DFT results

Formula & Symmetry & Case & Method & Remark & Result & observed \\
\hline
zinc oxide ZnO & F$\bar{4}$3m & - & SevenNet-0+D3(BJ) (machine-learned potential) & - & bulk modulus 136 GPa & ZnO (wurtzite, P63mc): bulk modulus 142.56 GPa (single crystal, 298 K, adiabatic, Hill average, ultrasonic pulse) \\
NaCl-type AlAs & - & - & GFN1-xTB (tight binding) & - & volume 17 Å³/atom & AlAs (F-43m): volume 22.67 Å³/atom (diffraction) \\
vacancy-ordered double perovskite ZrRb$_2$Cl$_6$ & - & - & PBE & - & volume 32 Å³/atom & volume 29.29 Å³/atom (diffraction) \\
lithium calcium phosphide LiCaP & P$\bar{6}$2m & biaxially strained by +1% in the (0001) plane & PBEsol & - & electron effective mass 0.35 m_e & - \\
Ga$_2$Ir intermetallic & P4/mmm & - & PBE & without LO-TO splitting & highest zone-center phonon 232 cm-1 & - \\
strontium niobium ruthenium oxide Sr$_2$NbRuO$_6$ & P4/mcc & - & LDA & - & volume 12 Å³/atom & - \\
tantalum vanadium rhenium oxide Ta$_3$V$_4$ReO$_{20}$ & Pm & - & r2SCAN & - & magnetic moment 0.1 μB/atom & - \\
Pd$_3$Sn intermetallic & P$\bar{6}$m2 & biaxially strained by -1.2% in the (0001) plane & PBE & - & density of states within about 0.2 eV of the Fermi level 0.810 states/eV per atom; mean Fermi velocity 3.368 10⁵ m/s; energy relative to the unstrained cell 1.773 meV/atom; mean in-plane stress, positive in tension -1.096 GPa & - \\
Co$_4$BC & I422 & without spin polarization & LDA (VWN) & doubtful: it includes the strain energy of another functional's geometry & energy relative to the ferromagnetic start 16.69 meV per Co atom & - \\
Ta & Im$\bar{3}$m & - & PBE & - & density of states within about 0.2 eV of the Fermi level 1.307 states/eV per atom; mean Fermi velocity 6.095 10⁵ m/s & - \\
MoZn$_3$ intermetallic & Pm$\bar{3}$m & - & PBE & - & density 8.413 g/cm³; mean distance to the nearest neighbour 2.732 Å; lattice constant a 3.863 Å; mean distance from the Mo site to its 12 nearest neighbours 2.732 Å & - \\
indium cadmium fluoride In$_2$CdF$_4$ & I4/mmm & - & HSE06 & - & theoretical band gap 3.3 eV & - \\
face-centered cubic Co & - & - & PBE & - & elastic constant C12 172.2 GPa; elastic constant C44 144.3 GPa; largest spin moment on one atom 1.670 μB; Poisson's ratio (Hill average) 0.294; longitudinal speed of sound in a polycrystal 6.202 km/s; transverse speed of sound in a polycrystal 3.347 km/s & C12 160 GPa (298 K), C44 92 GPa (298 K), Poisson's ratio 0.337 (β (fcc), 298 K); Co (P63/mmc): longitudinal speed of sound 5.73 km/s (polycrystal), transverse speed of sound 3.04 km/s (polycrystal); Co (cubic close-packed (fcc), nanocrystalline, Fm-3m): ordered moment 1.8 μB (film, 21.6 nm, for Co, 300 K, SQUID magnetometry) \\
half-Heusler PtTiGe & F$\bar{4}$3m & biaxially strained by +1% in the (111) plane & PBE & - & energy relative to the unstrained cell 3.113 meV/atom; mean in-plane stress, positive in tension 2.733 GPa & - \\
gallium aluminum oxide Ga$_3$AlO$_6$ & Cm & [001] axis strained by +2%, remaining dimensions unchanged & LDA & - & theoretical smallest direct gap 2.599 eV & Al0.5Ga1.5O3 (alloy, monoclinic beta, C2/m): band gap 5.15 eV (film, XPS energy loss onset) \\
CoNiZnSn intermetallic & P4mm & biaxially strained by -1.2% in the (001) plane & LDA & - & density of states within about 0.2 eV of the Fermi level 0.666 states/eV per atom; spin polarisation near the Fermi level -4.85 %; largest spin moment on one atom 0.527 μB & - \\